compound	symmetry	system	theory	result	expt.
BeI2 (beryllium diiodide)	Pna21	temperature: 300	DFT-HSE06	phonon thermal conductivity along c at 300 K from Boltzmann transport calculations with the HSE06 hybrid functional 1.32 W/m-K	-
scheelite-type CaF4Zn	-	temperature: 300	DFT-HSE06	phonon thermal conductivity along c at 300 K from Boltzmann transport calculations with the HSE06 hybrid functional 2.08 W/m-K	-
ScOF (scandium oxide fluoride)	P21/m	temperature: 300	DFT-HSE06	phonon thermal conductivity along c at 300 K from Boltzmann transport calculations with the HSE06 hybrid functional 9.96 W/m-K	-
AgInMo2O8	P2/c	temperature: 300	DFT-HSE06	phonon thermal conductivity along c at 300 K from Boltzmann transport calculations with the HSE06 hybrid functional 2.35 W/m-K	-
TlPbCuGeO4	P21/c	temperature: 300	DFT-HSE06	phonon thermal conductivity along c at 300 K from Boltzmann transport calculations with the HSE06 hybrid functional 0.28 W/m-K	-
Be3Se4Zn	P-43m	temperature: 300	DFT-HSE06	phonon thermal conductivity along c at 300 K from Boltzmann transport calculations with the HSE06 hybrid functional 29.30 W/m-K	-
Hf3O12Tb4	P-1	temperature: 300	DFT-HSE06	phonon thermal conductivity along c at 300 K from Boltzmann transport calculations with the HSE06 hybrid functional 2.45 W/m-K	-
hafnon (hafnium(IV) silicate)	-	temperature: 300	DFT-HSE06	phonon thermal conductivity along c at 300 K from Boltzmann transport calculations with the HSE06 hybrid functional 22.13 W/m-K	thermal conductivity 13.3 W/(m K) (polycrystal, 97.6% dense, 303 K, laser flash and hot disk)
Mg6O8Pd	Fm-3m	temperature: 300	DFT-HSE06	phonon thermal conductivity along c at 300 K from Boltzmann transport calculations with the HSE06 hybrid functional 15.53 W/m-K; κL enhancement of the isotopically pure crystal over natural abundance at 300 K in HSE06 3.1 %	-
As2GaSi5SrZn	P-3m1	temperature: 300	DFT-HSE06	phonon thermal conductivity along c at 300 K from Boltzmann transport calculations with the HSE06 hybrid functional 2.61 W/m-K	-
chalcopyrite ZnSnN2	I-42d	temperature: 300	DFT-HSE06	phonon thermal conductivity along c at 300 K from Boltzmann transport calculations with the HSE06 hybrid functional 52.52 W/m-K; κL enhancement of the isotopically pure crystal over natural abundance at 300 K in HSE06 16.2 %	-
rutile germanium oxide	P42/mnm	temperature: 300	DFT-HSE06	phonon thermal conductivity along c at 300 K from Boltzmann transport calculations with the HSE06 hybrid functional 62.70 W/m-K	GeO2 (P42/mnm): thermal conductivity 52.9 W/(m K) (film, 1100 nm, along c, 300 K, time-domain thermoreflectance)
CsInTe2	I4/mcm	temperature: 300	DFT-HSE06	phonon thermal conductivity along c at 300 K from Boltzmann transport calculations with the HSE06 hybrid functional 1.75 W/m-K	-
CaMg3O12Ti4	R3	temperature: 300	DFT-HSE06	phonon thermal conductivity along c at 300 K from Boltzmann transport calculations with the HSE06 hybrid functional 5.85 W/m-K	-
Cu4GeO4	I41/a	temperature: 300	DFT-HSE06	phonon thermal conductivity along c at 300 K from Boltzmann transport calculations with the HSE06 hybrid functional 0.98 W/m-K	-
Mg12S23	P3	temperature: 300	DFT-HSE06	phonon thermal conductivity along c at 300 K from Boltzmann transport calculations with the HSE06 hybrid functional 1.59 W/m-K	-